| Crystal | Symmetry | Case | Theory | Remark | net magnetization [μ_B/atom] | experiment |
|---|---|---|---|---|---|---|
| CoPd (110) surface | Pmmm | 4.2 Å thick film | DFT (PBEsol) | - | 1.1 | - |
| MnZn (110) surface | Pm-3m | 8.5 Å thick film | DFT-LDA | not the ground state | 1.5 | - |
| LiLaVO4 | P4/nmm | - | HSE03 | - | 0.1 | - |
| Ti2FeNi3O8 | C2/m | - | DFT (PBEsol) | - | 0.6 | - |
| KNdO2 (11-20) surface | R-3m | 5.4 Å thick film | DFT (PBE) | - | 0.8 | - |
| α-iron (110) surface | - | 11.8 Å thick film | DFT (PBEsol) | - | 2.2 | - |
| ScLaBiFeO6 | R3 | - | DFT (r2SCAN) | not the ground state | 0.5 | - |
| FeCoNi | Imm2 | - | DFT-LDA | doubtful | 1.5 | Fe0.333Co0.333Ni0.333 (alloy, Fm-3m): saturation moment per atom 1.702 μB (5 K, SQUID magnetometry) |
| W2Re2S4Te3Se | Pm | - | PBE+D3(BJ) | - | 0.0 | - |
| TiAu2 (110) surface | I4/mmm | 7.2 Å thick film | DFT-LDA | - | 0.0 | - |
| cubic Mn3Ga | Fm-3m | - | DFT-LDA | not the ground state | 0.0 | Mn3Ga (cubic D0_3, Fm-3m): saturation moment per atom 0.133 μB (film, 300 K, on V-buffered MgO, possible atomic disorder) |
| NiAs-type chromium monotelluride (11-20) surface | - | 8.2 Å thick film | DFT (PBE) | - | 2.0 | - |
| chromium(III) oxychloride (CrOCl) | Pmmn | ultrathin sheet, 3L | LDA+U | - | 1.0 | - |
| EuGaAl2As | P3m1 | - | DFT (PBEsol) | - | 1.4 | - |
| VTaO4 | Cmmm | - | DFT (PBE) | - | 0.3 | - |
| CrFe2 | - | (10-10) film, about 10 Å thick ({211} on the underlying cubic axes), with Ru for the outermost Fe | WC | doubtful | 0.6 | - |